First-principles data

- CsCl-type lanthanum antimonide: MS0 formation energy -1.06 eV/atom; vs lab value: LaSb (Fm-3m): formation enthalpy = -261.1 kJ/mol (300 K, direct-reaction isoperibol calorimetry)
- triclinic C4Br4S3 (space group P-1), +0.75% (010) biaxial strain: HSE06+D3 volume per atom 25.3 A^3/atom